Simulation summary

According to DFT (LDA), hexagonal cadmium(II) telluride has a bulk modulus of 47 GPa. As measured, CdTe (zincblende, F-43m) has a bulk modulus of 42.4 GPa.
According to DFT-PBEsol, MnSe [Cmc21] (+2% uniaxial strain along [010], other dimensions held) has a net magnetic moment μ of 0.00 μB/atom.
At the DFT-PBE level, ordered In0.25Ga0.75N [P3m1] (-0.8% strain applied along the [0001] axis) shows a harmonic average of the effective mass of holes over crystal directions of 0.446 m_e, an E_strain of 0.774 meV per atom and a uniaxial stress (+ tensile, − compressive) of -2.307 GPa.
At the DFT-r2SCAN level, HfTaNbZrO8 [Cmm2] (+1% strain applied along the [100] axis) (remark: doubtful) shows a mean density of states in a window of roughly ±0.4 eV centred on EF of 0.489 states/eV per atom.
According to MACE-MPA-0 (machine-learned potential), SrAl2PbO6 [R32] (remark: without LO-TO splitting) has a top zone-centre optical mode of 678 cm⁻¹.
According to PET-OMAD-S (machine-learned potential), pyrochlore La2Ti2O7 [Fd-3m] (+3% biaxial strain in the (001) plane) has a volume per atom of 13.2 A^3/atom. In experiments on unstrained La2Ti2O7 (P21), the volume is 12.65 Å³/atom (diffraction).
According to DFT-PBEsol, In4Se3 [Pnnm] (+1.2% biaxial strain in the (001) plane) has a volume per atom of 27.4 A^3/atom.
At the DFT (LDA) level, ScInAlN3 [P3m1] (keeping the ScGaAlN3 lattice) shows a calculated electronic band gap of 1.62 eV.
According to GFN1-xTB (tight binding), GeSi5N8 [Pm] (-0.8% biaxial strain in the (001) plane) has a volume per atom of 11.5 A^3/atom.
According to DFT-PBE, CoPt2Ni2Si4 [P3m1] (+0.5% strain applied along the [0001] axis) has a mean ε_trans of -0.098 %.
At the DFT-PBEsol level, Gd3La3Ga2O10 [Fmm2] shows a net magnetic moment μ of 1.17 μB/atom.
According to DFT-PBE, InGa2AlO6 [R3] has a bulk modulus of 184 GPa.
At the PET-MAD-S 1.6 (machine-learned potential) level, CdHgSTe [Pmm2] (+1% equibiaxial strain in (001)) shows a volume per atom of 30.4 A^3/atom.
According to rSCAN, FeLa2BiO6 [R-3] has a largest atomic spin magnetic moment of 4.085 Bohr magnetons.
At the DFT-PBEsol level, HfZrNb2O8 [Amm2] shows a volume per atom of 10.6 A^3/atom.
At the DFT-PBEsol level, a nanosheet of ordered NbSe1.5S0.5 shows a mean density of states in a window of roughly ±0.2 eV centred on EF of 0.806 states/eV per atom and an in-plane ⟨Y2D⟩ of 86.36 N/m.
At the rSCAN level, GeSi2O6 [C2] (remark: doubtful) shows a harmonic average of the effective mass of holes over crystal directions of 3.334 m_e.
At the PET-OMat-S (machine-learned potential) level, Ge2BiSbTe5 [P1] (P1 ordered phase, 44% dissimilar pairs) shows a relative energy E_rel (reference: Cm ordering) of -1.522 meV per atom.
According to rSCAN, K6RhCrF12 [R-3m] has a net magnetic moment μ of 0.15 μB/atom.
At the DFT-HSE06 level, ordered W0.75Mo0.25Te2 [Pmm2] shows a calculated electronic band gap of 1.09 eV.
According to optB88-vdW, ordered Hg0.5Zn0.5S [P3m1] (remark: doubtful: it includes the strain energy of another functional's geometry) has a formation energy of -0.53 eV atom⁻¹.
According to DFT-PBEsol, magnesia [R-3m] (+1.5% equibiaxial strain in (0001)) has a lattice parameter a of 3.009 Å, a c-axis length of 59.07 Å, a theoretical density of 3.467 g cm⁻³, a mean nearest-neighbour distance of 2.123 Å, a shortest O–X distance (X in the first shell) of 2.115 Å and a longest O–neighbour distance in the first coordination sphere of 2.167 Å. As measured, unstrained MgO (periclase, Fm-3m) has a density of 3.56 g/cm³ (synthetic).
At the r²SCAN+D3(BJ) level, AlBNP [P-6m2] shows a lattice parameter a of 3.150 Å, a c-axis length of 7.263 Å, a theoretical density of 2.202 g cm⁻³ and a mean nearest-neighbour distance of 1.819 Å.
At the revPBE level, PdFe [P-6m2] (keeping the CoFe lattice) shows a net magnetic moment μ of 1.24 μB/atom. As measured, unstrained Fe0.5Pd0.5 (alloy, Fm-3m) has a saturation moment per atom of 1.586 μB.